Calculated properties

TlSe-type In0.5Ga0.5Se; r2SCAN+rVV10; theoretical band gap 0.0 eV
Li2SnF6 (P-31m); GGA-PBE; theoretical band gap 5.0 eV
rhombohedral Li2GeMoO6 (No. 148), under +1.5% shear between [11-20] and [1-100]; HSE06@PBE; theoretical band gap 4.0 eV
InAlO3 (P63/mmc); HSE06@PBE; theoretical band gap 4.0 eV
triclinic ordered Cd0.25Hg0.25Zn0.5S (No. 1), P1 site ordering, fraction of unlike pairs = 54%; GGA-PBE; theoretical band gap 1.0 eV
rhombohedral CaCo2TiO6 (No. 155); GGA-PBEsol; theoretical band gap 0.1 eV
MgYAuPb (F-43m), +2% biaxial strain in the (001) plane; AM05; theoretical band gap 0.0 eV
hexagonal HfMoN2 (No. 187), ε_biax = +0.8% in the (10-10) plane; GGA-PBEsol; theoretical band gap 0.0 eV
monoclinic ordered Sn0.5Ge0.25Si0.25O2 (No. 10); HSE06@PBE; theoretical band gap 2.9 eV
ZrWMnOs (I-4m2); r²SCAN; theoretical band gap 0.0 eV
CrMoO6, sheet; r²SCAN (remark: doubtful); theoretical band gap 1.3 eV
ZnTa2O6 (P42/mnm); PBE+U; theoretical band gap 2.9 eV; vs experiment: ZnTa2O6 (Pbcn): band gap 4.36 eV
rhombohedral ordered Zn0.5Cd0.5Ga0.5Al1.5O4 (No. 160); GGA-PBEsol; theoretical band gap 2.8 eV
trigonal Ag2PbSbI (No. 156); r2SCAN+rVV10; theoretical band gap 0.6 eV
pyrochlore Lu2Hf2O7; PBE0; theoretical band gap 4.9 eV
Ga3Al5N8 (Cm), -1% biaxial strain in the (001) plane; HSE06@PBE; theoretical band gap 4.7 eV
orthorhombic ordered TaW0.5Mo0.5Al6 (No. 47), under +3% shear between [001] and [010]; DFT-LDA; theoretical band gap 0.0 eV
HfZrO4 (P-4m2); HSE; theoretical band gap 5.9 eV
full-Heusler Li2NaSb; PBEsol0; theoretical band gap 2.0 eV
tetragonal BiNiO3 (No. 99), at 6 gigapascals; r²SCAN; theoretical band gap 0.0 eV; vs experiment: BiNiO3 (triclinic distorted perovskite, P-1) at ambient pressure: band gap 1.1 eV (powder, soft X-ray emission and absorption)
rhombohedral InCu3O2 (No. 166); WC; theoretical band gap 0.0 eV
SbTaC2 (P63mc); HSE; theoretical band gap 0.0 eV
trigonal ordered Mg0.5Cd0.5S0.5Te0.5 (No. 156), ε_biax = +1% in the (0001) plane; PBE+D3(BJ); theoretical band gap 0.8 eV
Sn2Si3 (Imm2), on the lattice of Ge2Si3; optB88-vdW; theoretical band gap 0.0 eV
tetragonal Ba2SnTiO6 (No. 123); GW (G₀W₀@PBE); theoretical band gap 2.9 eV
cubic CsTlCl3 (No. 225), -1% strain applied along the [111] axis; HSE06@PBE; theoretical band gap 1.7 eV; vs experiment: unstrained CsTlCl3 (perovskite): optical gap 2.5 eV (approximate)
rhombohedral CuScHfTiO6 (No. 146); PBE0; theoretical band gap 3.5 eV
rhombohedral TaMo (No. 166), ε_biax = +4.5% in the (0001) plane; r²SCAN; theoretical band gap 0.0 eV
rhombohedral ordered K0.5Li0.5Ta0.5Nb0.5O3 (No. 146); HSE06@PBE; theoretical band gap 4.5 eV
3C-GeC, ε_biax = -0.75% in the (110) plane; DFT-LDA; theoretical band gap 1.5 eV
cubic Li2O (No. 224); HSE; theoretical band gap 4.2 eV; vs experiment: Li2O (Fm-3m): band gap 8.0 eV (single crystal)
tetragonal La2CoO4 (No. 139); TPSS; theoretical band gap 0.0 eV